Computed values

* ordered In0.6Ga0.4Sb0.2As0.8 [Cm]: MACE-MPA-0+D3(BJ) (machine-learned potential) volume 27 Å³ per atom
* S2 Sb1 Te3 Y6 [C2/m]: PBEsol volume 26 Å³ per atom
* Ag5 Ba1 Ga2 [Immm]: r²SCAN+D4 volume 21 Å³ per atom
* MoAs [P-6m2]: MS0 volume 16 Å³ per atom
* Hg2 In3 P3 S3 Zn1 [Cm]: r2SCAN volume 25 Å³ per atom
* F7 In3 Se1 [P3m1]: rVV10 volume 21 Å³ per atom
* Ni7 Zr2 [C2/m]: PET-OMat-S (machine-learned potential) volume 13 Å³ per atom [lab value: volume 12.76 Å³/atom (diffraction)]
* Ir1 Na1 S2 [P-3m1]: LDA volume 17 Å³ per atom
* MnRh6Cd4In [Amm2]: PBEsol volume 16 Å³ per atom
* Au1 Bi3 Ni1 [P2_1/m]: LDA volume 24 Å³ per atom
* ordered CdPbP0.5As1.5 [C2]: HSE06 volume 29 Å³ per atom
* Ga3 Pd1 [Cmcm]: PET-MAD-S 1.6 (machine-learned potential) volume 16 Å³ per atom
* Li2 O3 Ti1 [C2/c]: rigid-ion Morse (force field) volume 9 Å³ per atom
* ordered CsCaP0.5Sb0.5 [P4mm]: r²SCAN0 volume 39 Å³ per atom
* Pt4 Rh3 [Fmmm]: PBEsol volume 14 Å³ per atom
* As4 Ba3 Mg2 [C2/m]: PBEsol volume 29 Å³ per atom
* As2 Ni1 Sr1 Ti1 [I-4m2]: HSE06 volume 20 Å³ per atom
* Ni2 Pd1 Pt1 Si2 [P4mm]: PBEsol volume 12 Å³ per atom
* Mn2 Se4 Ti1 [P-1]: PET-OMat-S (machine-learned potential) volume 20 Å³ per atom
* C1 Ge1 Si6 Sn4 [P1]: SevenNet-0 (machine-learned potential) volume 23 Å³ per atom
* Br2 Cl2 Mo1 [C2/m]: r²SCAN+rVV10 volume 25 Å³ per atom
* ScHfRh6 [P4/mmm]: PBEsol volume 15 Å³ per atom
* Bi3 In1 S2 Se1 Te3 [Imm2]: r2SCAN volume 29 Å³ per atom
* Hg1 Se1 [Cm]: r2SCAN volume 30 Å³ per atom [lab value: Hg1 Se1 (F-43m): volume 27.98 Å³/atom (diffraction)]